Within r²SCAN+D4, LaSbTe4 in P-6m2, no. 187 is found to have a calculated bandgap energy of 0.0 eV.
Within HSE06, ordered Hf0.5Zr0.5SiO4 in C222, no. 21 is found to have a calculated bandgap energy of 5.3 eV.
cubic PbTiO3 in Pm-3m was studied in r²SCAN, where its calculated bandgap energy equals 1.9 eV.
Within HSEsol, InP in Pa-3 (on the lattice of InAs) is found to have a calculated bandgap energy of 0.0 eV. In experiments on unstrained InP (sphalerite, F-43m), the band gap is 1.35 eV (at Γ).
Within HSE06@PBE, O6Si2Sn in C222, no. 21 is found to have a calculated bandgap energy of 5.0 eV.
NiZnAl2 in P21/m (+2% biaxial strain in the (010) plane) was studied in GGA-PBE, where its calculated bandgap energy equals 0.0 eV.
Within r²SCAN, dimagnesium silicide (Mg2Si) in Fm-3m, no. 225 is found to have a calculated bandgap energy of 0.4 eV. In experiments on it, the band gap is 0.77 eV (antifluorite, 0 K).
PtPd2NiSi4 in Pm (-2.4% biaxial strain in the (001) plane, other dimensions held) was studied in PW91, where its calculated bandgap energy equals 0.0 eV.
GeLi5P3 in C2/c, no. 15 was studied in HSEsol, where its calculated bandgap energy equals 0.0 eV.
Within GGA-PBEsol, Pb2S6ScTa in Fm-3m, no. 225 (remark: doubtful: the gap is so narrow that the bands may be crossed or inverted) is found to have a calculated bandgap energy of 0.0 eV.
Within GGA-PBEsol, Mg3SSeTe in Imm2 is found to have a calculated bandgap energy of 1.9 eV.
aluminium trifluoride (AlF3) in Pm-3m, no. 221 (geometry optimized from trigonal R32) was studied in HSE06@PBE, where its calculated bandgap energy equals 9.8 eV. In experiments on AlF3 (R-3c), the band gap is 11.0 eV (approximate value).
gallium mononitride (GaN) (at the lattice parameters of AlN) was studied in GW (G0W0 from PBE), where its calculated bandgap energy equals 3.4 eV. As measured, unstrained GaN (wurtzite, P63mc) has a band gap of 3.4 eV (optical).
Within GW (G0W0 from PBEsol), cubic lanthanum aluminium oxide in Pm-3m, no. 221 is found to have a calculated bandgap energy of 4.9 eV. As measured, LaAlO3 (perovskite, R-3c) has a band gap of 5.6 eV.
Within LAK, HfSi2Ta in Pmmm, no. 47 is found to have a calculated bandgap energy of 0.0 eV.
AlBrCuN in R3m, no. 160 was studied in r²SCAN+rVV10, where its calculated bandgap energy equals 0.0 eV.
Al4InN6Sc in P3m1, no. 156 was studied in LDA, where its calculated bandgap energy equals 1.7 eV.
ordered Hf0.5Zr0.5Se2 in P-4m2, no. 115 was studied in HSE06@PBE (remark: doubtful: the step to a band edge, which was taken from another method's bands, may not hold here), where its calculated bandgap energy equals 1.0 eV.
C5Si3 in P-43m, no. 215 was studied in GGA-PBEsol, where its calculated bandgap energy equals 1.2 eV.
Within r²SCAN, ordered Ge0.25Si0.75 in P3m1, no. 156 is found to have a calculated bandgap energy of 0.6 eV.
ordered Hf0.75Ti0.25O2 in P4/mmm, no. 123 was studied in r²SCAN, where its calculated bandgap energy equals 1.8 eV.
Within HSE06, ordered Mg0.5Zn0.5O in P3m1, no. 156 (P3m1 ordered phase, 50% dissimilar pairs) is found to have a calculated bandgap energy of 3.4 eV. Experimentally, Mg0.5Zn0.5O (alloy) has a band gap of 4.5 eV (film).
ordered Ge0.5Sn0.5Si2N4 in P1, no. 1 was studied in GFN1-xTB (tight binding), where its calculated bandgap energy equals 2.4 eV.
Within r²SCAN+rVV10, hexagonal molybdenum(IV) telluride (+3.6% [1-100] uniaxial strain) is found to have a calculated bandgap energy of 0.8 eV. When unstrained MoTe2 (2H hexagonal, P63/mmc) is measured, the band gap is 0.83 eV.
Within HSE03, hafnium germanate (HfGeO4) in Cmmm, no. 65 is found to have a calculated bandgap energy of 2.9 eV.
Within r²SCANh, Ba2F6Mg in P-3m1, no. 164 is found to have a calculated bandgap energy of 6.8 eV.
Within PBE+D3(BJ), MoSSe in P63mc (+0.75% biaxial strain in the (0001) plane) is found to have a calculated bandgap energy of 0.7 eV. In the lab, MoSSe (P3m1) shows an optical gap of 1.78 eV (film, 1 layer, 0 K, photoluminescence of the neutral exciton).
Within mBJ, HgO3Si in C2/m, no. 12 (at 6 GPa) is found to have a calculated bandgap energy of 1.7 eV.
Within GGA-PBEsol, RuNiSn8 in I-4c2 is found to have a calculated bandgap energy of 0.0 eV.
Al3Cu3MoW in Pmm2, no. 25 (-1.6% [100] uniaxial strain) was studied in LDA, where its calculated bandgap energy equals 0.0 eV.
antiperovskite Ca3OSn was studied in r²SCAN, where its calculated bandgap energy equals 0.2 eV.
Within LDA, O6Pb2SnTi in I4/mmm, no. 139 is found to have a calculated bandgap energy of 2.6 eV.